First-principles data

At the HISS level, monoclinic BiPd4InSb2 (No. 8) (Cm site ordering) shows a computed band-gap energy of 0.00 eV.
According to SCAN, monoclinic Al2TeSe4 (No. 12) has an electron band mass of 0.31 m₀.
According to DFT-PBEsol, monoclinic Cu4AgNi5Sb2 (No. 8) has a computed band-gap energy of 0.00 eV.
According to vdW-DF3-opt2, tetragonal Mo3NbTa2 (No. 139) (I4/mmm-type order, 67% pairs of dissimilar atoms) (remark: doubtful: it includes the strain energy of another functional's geometry) has a relative energy E_rel (reference: P4/mmm ordering) of 0.524 meV per atom.
According to DFT (LDA), orthorhombic PtSrH4 (No. 71) (+1.12% shear, axes [001] and [100]) has an electron band mass of 0.25 m₀.
At the DFT-PBEsol level, rhombohedral GdOH (No. 166) (ε_biax = +3% in the (0001) plane, all other strains zero) shows a mean distance to the closest neighbouring atom of 2.334 Å, a shortest O–neighbor distance in the first coordination shell of 2.308 Å and a longest O–neighbour distance in the first coordination sphere of 2.319 Å.
At the DFT-r2SCAN level, monoclinic Al5Ni3Pt2 (No. 10) (uniaxially strained by +2.4% along [001]) shows a volume of 12.9 Å³/atom.
At the DFT-HSE06 level, tetragonal Ni4Re (No. 87) shows a minimum optical phonon frequency ω_min at the Γ point (imaginary modes negative) of 172.2 cm⁻¹.
At the DFT-PBEsol level, Ru3CoCu6Al2 (Cm) shows a volume of 12.2 Å³/atom.
According to HSE12s, monoclinic PdSiS2Se (No. 12) has a computed minimum direct band gap of 2.513 eV.
At the rev-vdW-DF2 level, monoclinic Zr2HfS3Te3 (No. 8) ((001) in-plane biaxial strain of -1.2%) shows a volume of 25.9 Å³/atom.
At the mBEEF level, tetragonal Ag2SrS2 (No. 141) (uniaxially strained by +0.75% along [100]) shows a computed band-gap energy of 2.70 eV.
According to PET-OMat-S (machine-learned potential), Nb6Mo5Ti (Immm) has a volume of 17.0 Å³/atom.
At the PBEsol+D3(BJ) level, NICl6 (P-421m) (remark: doubtful) shows an electron band mass of 5.05 m₀.
According to r²SCAN-L, tetrataenite (NiFe) (uniaxially strained by -2.4% along [001]) has a N(E) within ~0.2 eV of E_F of 0.613 states/eV per atom, a Fermi-surface average of v_F of 4.696 10⁵ m/s, a spin polarisation in the vicinity of the Fermi level of -51.63 %, a largest on-site spin moment of 2.698 Bohr magnetons, a strain energy per atom of 3.761 meV per atom and a uniaxial stress σ (positive in tension) of -4.752 GPa. Experimentally, unstrained Fe0.5Ni0.5 (alloy, Fm-3m) has an ordered moment of 2.54 μB (single crystal, for Fe, 300 K, disordered, neutron scattering).
According to DD-RSH-CAM, BaAg2SiS3Se (Cmm2) has a computed band-gap energy of 2.38 eV.
According to DFT-r2SCAN, Hf6PtAl2 (P-62m) (+1.6% uniaxial strain along [1-100], other dimensions held) has a mean distance to the closest neighbouring atom of 2.835 Å, a shortest Al–neighbor distance in the first coordination shell of 2.941 Å and a longest Al–neighbour distance in the first coordination sphere of 2.971 Å.
According to DFT-PBEsol, tetragonal Al5PtFe4 (No. 123) has a volume of 12.0 Å³/atom.
According to PET-OMat-S (machine-learned potential), tetragonal Bi2O2Se (No. 139) (uniaxially strained by -1.6% along [100]) has a volume of 18.9 Å³/atom. Measurements on unstrained Bi2O2Se (I4/mmm) find a volume of 18.49 Å³/atom (diffraction).
At the DFT (LDA) level, orthorhombic ZnAg9 (No. 47) (remark: doubtful: it includes the strain energy of another functional's geometry) shows an E_f of 0.02 eV atom⁻¹.
At the AM05 level, cubic TiZnF6 (No. 225) (remark: without LO-TO splitting) shows a top zone-centre optical mode of 670 cm⁻¹.
According to SG4, orthorhombic Al2InAg3Se6 (No. 24) (remark: doubtful: it includes the strain energy of another functional's geometry) has an E_f of -0.45 eV atom⁻¹.
According to DFT-PBEsol, tetragonal AlRu2Ti3 (No. 123) (with the lattice vectors of Ti3Cu2Al) has a N(E) within ~0.2 eV of E_F of 0.859 states/eV per atom, a G_Hill of 58.44 GPa, a Young's modulus (Voigt–Reuss–Hill average) of 158.7 GPa, a stiffness matrix element C11 of 369.6 GPa, a stiffness matrix element C12 of 30.89 GPa and a stiffness matrix element C13 of 167.2 GPa.
According to DFT-PBEsol, cubic HfBi12O20 (No. 197) ((001) in-plane biaxial strain of +1.2%) has an electron band mass of 0.51 m₀.